First-principles data

DFT-HSE06 predicts that AgCs5O2Te (P4/mmm) has a calculated direct gap Eg,dir of 2.233 eV.

PET-MAD-S 1.6 (machine-learned potential) gives AgCuGeHgS4 (I-4) a Voigt–Reuss–Hill shear modulus of 19.93 GPa, a VRH-averaged elastic modulus E of 54.07 GPa, a C11 of 80.82 GPa, a C12 of 57.55 GPa, a C13 of 53.86 GPa and a C33 of 73.27 GPa.

PBEsol+D3(BJ) gives PbHg2Te3 (P-3m1) (at 2 GPa) a V/N of 26.9 Å^3/atom.

DFT-r2SCAN gives Al2N2NbV3 (P3m1) ((11-20) in-plane biaxial strain of -1.5%) a mean density of states in a window of roughly ±0.2 eV centred on EF of 0.539 states/eV per atom, a strain-induced change in total energy of 7.006 meV atom⁻¹ and an average in-plane stress (σxx + σyy)/2 (tensile > 0) of -6.197 GPa.

Stillinger-Weber (force field) gives hexagonal diamond Si (P63/mmc) (-3.6% biaxial strain in the (11-20) plane, other dimensions held) a strain-induced change in total energy of 40.14 meV atom⁻¹ and an average in-plane stress (σxx + σyy)/2 (tensile > 0) of -9.477 GPa.

DFT-r2SCAN gives As2BrClSr4 (P-1) (atomic ordering with P-1 symmetry) a direction-averaged hole mass mh (harmonic mean) of 0.706 m_e and an energy per atom referenced to the P2/m atomic arrangement of -0.292 meV atom⁻¹.

DFT-PBEsol gives Mg2S4Ti (P-3m1) a direction-averaged hole mass mh (harmonic mean) of 0.881 m_e, a Voigt–Reuss–Hill shear modulus of 19.43 GPa, a VRH-averaged elastic modulus E of 52.19 GPa, a C11 of 75.40 GPa and a C12 of 38.89 GPa.

DFT-HSE06 predicts that CrF6K (R-3) (120° spin spiral) has a calculated bandgap energy of 2.92 eV.

HSE06+D3 predicts that Cl4Hf2OTe3 (Cm) has a mean O-site bond distance (CN = 3) of 2.250 Å.

DFT (LDA) predicts that Ba2CoAgN (P4/mmm) has a mean density of states in a window of roughly ±0.2 eV centred on EF of 0.442 states/eV per atom.

DFT-r2SCAN gives AlNi2Pd (P4/mmm) a K0 of 193 GPa.

r2SCANh gives X2-O5SiY2 (C2/c) ((001) in-plane biaxial strain of +2%) a calculated direct gap Eg,dir of 6.122 eV. In experiments on unstrained O5SiY2 (C2/c), the optical gap is 6.69 eV (8 K).

DFT-r2SCAN predicts that HfNZr2 (Immm) ((001) in-plane biaxial strain of -0.75%) has a mean density of states in a window of roughly ±0.2 eV centred on EF of 0.483 states/eV per atom, an average electron speed at the Fermi level of 4.050 10⁵ m/s, a strain-induced change in total energy of 2.348 meV atom⁻¹ and an average in-plane stress (σxx + σyy)/2 (tensile > 0) of -2.684 GPa.

PET-OMat-S (machine-learned potential) predicts that Ag2Ca (P6/mmm) has a C44 of 15.38 GPa, a ν_VRH of 0.331, an aggregate compressional wave velocity VP of 3.190 km s⁻¹, a transverse wave speed cT in a polycrystalline solid of 1.603 km s⁻¹ and a Debye temperature derived from elastic moduli of 185.6 K.

DFT-PBEsol predicts that ordered Hf0.5Ti0.5O2 (P-421m) ((001) in-plane biaxial strain of +0.8%) (remark: without LO-TO splitting) has a highest optical phonon frequency at Γ of 786 1/cm.

vdW-DF2 gives PtTe4Ti (P2/m) a formation energy of -0.43 eV per atom.